| Crystal | Symmetry | Case | Functional | Calculated VBM–CBM gap [eV] | experimental value |
|---|---|---|---|---|---|
| CdPt₃O₆ (cadmium platinum oxide) | Cmmm | - | r2SCAN | 0.4 | - |
| Ti3Cr2Si2C7 | R3m | - | r2SCAN | 0.0 | - |
| In2S3 | R-3c | - | r²SCANh | 1.6 | In2S3 (β, I41/amd): band gap 2.1 eV (indirect) |
| AsBa₂PY₂ | Imma | on the lattice of Ba2Sc2AsP | HSE03 | 0.0 | - |
| SrPtO₃ (strontium platinum oxide) | Cmcm | - | PBEsol | 0.9 | - |
| cubic perovskite magnesium titanate | - | - | HSE06 | 3.1 | MgTiO3 (R-3): band gap 3.7 eV (298 K) |
| TaNb5In2 | I4/mmm | - | HSE06 | 0.0 | - |
| As₂SbZn | Cm | - | HISS | 0.0 | - |
| Ruddlesden–Popper O₇Sr₃Ti₂ | I4/mmm | +1.5% shear strain between [100] and [001] | RS-DDH | 3.8 | unstrained O7Sr3Ti2 (I4/mmm): band gap 3.14 eV (powder, UV-visible diffuse reflectance) |
| AcBLi₂S₂Se₂ | Fmm2 | - | HSE06 | 2.5 | - |
| boron nitride (BN) | Fmm2 | - | GW (G0W0 from HSE06) | 5.5 | BN (hexagonal, P63/mmc): band gap 5.97 eV (single crystal) |
| C₂GeSi | R3m | +0.5% uniaxial strain along [0001] | B3LYP | 1.8 | - |
| Ag₂Se₃Si | Cmc2₁ | - | r2SCAN | 1.0 | - |
| BaMn₂Bi₂ intermetallic | I4/mmm | at 2 GPa | BEEF-vdW | 0.2 | - |
| C₂GeZr | P3m1 | on the lattice of ZrSiC2 | DD-RSH-CAM | 1.7 | - |
| Cd₃Pd intermetallic | I4/mmm | - | HSE06 | 0.0 | - |